TlPbCo2GeO4(PO4) (space group P21); r2SCAN+U; density: 5.93 g/cm³
Cs2Au3Br(01-13) surface (space group P-3m1); r2SCAN+rVV10; surface energy: 0.5 J/m2
KNaLiP7 (space group P-1); HSE06; calculated least direct gap: 2.73 eV
Sc4Ge2O4Te (space group I4/mmm); r2SCAN; magnetic moment: 0.0 μB/atom
In4Bi3(102) surface (space group P2_1/m); r2SCAN+rVV10; surface energy: 0.5 J/m2
TiNb2Te (space group P4/nmm); r2SCAN+rVV10; calculated band gap: 0.0 eV
HfTiO4 (space group P2/c), no spin; r2SCAN; formation energy: -3.6 eV/atom [experimental value: HfTiO4 (orthorhombic alpha-PbO2 type, disordered, Pbcn): formation enthalpy -2034 kJ/mol (powder, 298 K, oxide-melt solution calorimetry with tabulated oxide enthalpies)]
Pr2MgSn4 (space group Pnma); PBEsol; bulk modulus: 59 GPa
CsLaSiO4 (space group Pnma); HSE06; calculated band gap: 6.4 eV
AgAl5 (space group P63/mmc); r2SCAN; width of the hyperbolic range of photon energy: 0.00 eV; chroma C*: 0.0; lightness L*: 95; redness a*: 0.00; yellowness b*: 0.0; least plasma energy over polarisations: 7.60 eV
Li2BeGe (space group F-43m), temperature: 300; r2SCAN+rVV10; lattice thermal conductivity along c at 300 K by the Boltzmann equation in r2SCAN: 7.45 W/(m K); rise in the lattice thermal conductivity in r2SCAN with dispersion forces at 300 K with one isotope of each element: 4.3 %
LiMg8Cu8Sn4Ge4 (space group F-43m); r2SCAN+rVV10; formation energy: -0.2 eV/atom
cotunnite-type ZrO2 (space group Pnma); r2SCAN; density: 6.74 g/cm³; energy above competing phases: 89 meV/atom; cohesive energy: 7.44 eV/atom [experimental value: ZrO2 (phase not stated): density 5.8 g/cm³ (fused material), cohesive energy 7.573 eV per atom (heats of formation)]
CdBi6 (space group R-3); r2SCAN+rVV10; formation energy: 0.1 eV/atom
wurtzite MgS (space group P63mc), bands: hse06, direction: fastest, kelvin: 600, field: 100, length: 50; ensemble Monte Carlo (on r2SCAN's valleys corrected by HSE06); maximum drift velocity of electrons at 600 K: 1.23 10⁷ cm/s; field at which electrons reach 90% of their maximum velocity at 600 K: 160 kV/cm; field at the electrons' peak velocity at 600 K: 220 kV/cm; fall of the electrons' velocity between the field of its maximum and twice that field at 600 K: 29 %; drift velocity of electrons at 100 kV/cm and 600 K: 0.73 10⁷ cm/s; mean energy of electrons at 100 kV/cm and 600 K: 0.106 eV
RuAsSe (space group P2_1/c); r2SCAN+rVV10; formation energy: -0.5 eV/atom
TaS3 (space group P-1); r2SCAN; transmittance of daylight through a film 10 nm thick: 52 %; plasmonic quality −ε1/ε2 at 633 nm: 0.00; reflectance at 633 nm: 32 %; contrast of the reflectance between polarisations at 633 nm: 15 points
Tl4(TeO3)3 (space group P3_1); r2SCAN; magnetic moment: 0.0 μB/atom
ZnSnN2 (space group Pmc21); Boltzmann equation in r2SCAN+rVV10; share of the lattice thermal conductivity that is tunnelling between modes at 300 K by the Boltzmann equation in r2SCAN: 0.16 %; ratio of the best direction's lattice thermal conductivity to the worst's at 300 K by the Boltzmann equation in r2SCAN: 1.32; lattice thermal conductivity in its worst direction at 300 K by the Boltzmann equation in r2SCAN: 49.03 W/(m K); mean width of the phonons, as a share of their frequency, at 300 K by the Boltzmann equation in r2SCAN: 0.37 %; mean lattice thermal conductivity in r2SCAN with dispersion forces at 300 K: 56.2 W/(m K)
B4As3P (space group I-42m); r2SCAN; formation energy: -0.2 eV/atom
LiAlSiS4 (space group I-4); HSE06; calculated band gap: 4.2 eV
InGa2N3 (space group Cmc2_1), temperature: 300; r2SCAN; lattice thermal conductivity along c at 300 K by the Boltzmann equation in r2SCAN: 69.87 W/(m K)
Zr2TiIr3Bi3 (space group I-4m2); r2SCAN; formation energy: -0.7 eV/atom
Ta2O3Cl3 (space group P4/mmm), gap: G0W0, wavelength: 444, thickness: 500; G0W0 from r2SCAN; calculated band gap by G0W0 to which the spectrum is moved: 2.64 eV
(BF3)(SeOF2)(CF4)2(01-1) surface (space group P1); r2SCAN+D4; surface energy: 0.1 J/m2
ordered PrDyBiO4Br0.5Cl0.5 (space group P4mm); HSE06 (remark: 4f levels left out); calculated band gap: 2.9 eV
Mg2IrAg (space group Fm-3m); r2SCAN; resistivity times mean free path: 11.0 10⁻¹⁶ Ω m²; resistivity times mean free path, along the best axis: 11.0 10⁻¹⁶ Ω m²; resistivity times mean free path, along the worst axis: 11.0 10⁻¹⁶ Ω m²; spin polarisation of the current, negative for the minority spin: 0.00 %
Sb8Se3S9 (space group P-1); r2SCAN+rVV10; formation energy: -0.3 eV/atom
Au3InO6 (space group C2/m), temperature: 300; Boltzmann equation in r2SCAN; mean lattice thermal conductivity at 300 K by the Boltzmann equation in r2SCAN: 5.08 W/(m K); lattice thermal conductivity in its worst direction at 300 K by the Boltzmann equation in r2SCAN: 1.98 W/(m K); ratio of the best direction's lattice thermal conductivity to the worst's at 300 K by the Boltzmann equation in r2SCAN: 3.51; mean width of the phonons, as a share of their frequency, at 300 K by the Boltzmann equation in r2SCAN: 2.87 %; share of the lattice thermal conductivity that is tunnelling between modes at 300 K by the Boltzmann equation in r2SCAN: 6.19 %
Re3Mn (space group P63/mmc); r2SCAN; magnetic moment: 0.0 μB/atom
Zn4As2Br3(210) surface (space group Pa-3); r2SCAN; surface energy: 0.5 J/m2
Zn2In2RhVO9 (space group C222_1); HSE06; calculated least direct gap: 2.67 eV; density: 6.42 g/cm³; energy above competing phases: 37 meV/atom